DFT results

MnS in P6₃/mmc, at 2 GPa
functional: PBEsol
magnetic moment per atom: 1.0 Bohr magnetons per atom

rosiaite-type NiSb₂O₆
functional: PBE
magnetic moment per atom: 0.2 Bohr magnetons per atom

Cs2RbVF7 in P4/mbm
functional: r2SCAN
magnetic moment per atom: 0.1 Bohr magnetons per atom

LiSrTiH₆ in F4̄3m
functional: LDA
magnetic moment per atom: 0.1 Bohr magnetons per atom

H₄NiO₂BrCl in Cm
functional: PBE+U
magnetic moment per atom: 0.2 Bohr magnetons per atom

MnPS₃, sheet
functional: PBE
remark: not the ground state
magnetic moment per atom: 1.0 Bohr magnetons per atom

L10 FePt in P4/mmm
functional: AM05
magnetic moment per atom: 1.6 Bohr magnetons per atom
measured: net moment 1.7 μB/atom

NaCoTi₃O₈ in Cm
functional: r2SCAN
magnetic moment per atom: 0.0 Bohr magnetons per atom